compound	space group	system	experimental value	theory	result
ScCoPtAg	No. 47	-	-	r²SCAN	calculated density 10.83 g cm⁻³; average distance from each atom to its closest neighbor 2.793 angstrom; mean nearest-neighbour (NN) distance of platinum for a coordination number of 12 2.804 angstrom; mean nearest-neighbour (NN) distance of cobalt for a coordination number of 12 2.804 angstrom
Nb3Au2	No. 139	-1.2% equibiaxial strain in (001)	unstrained Nb3Au2 (I4/mmm): volume = 17.34 Å³/atom (diffraction)	HSE06	atomic volume 17 Å³ per atom
Ba2GaO3Cl	No. 129	with the lattice vectors of Ba2ScO3Cl	-	GW (G0W0 from PBEsol)	calculated minimum vertical band gap 3.130 eV
PdRhIn2	No. 123	-	-	PBEsol	formation energy from the elements -0.5 eV per atom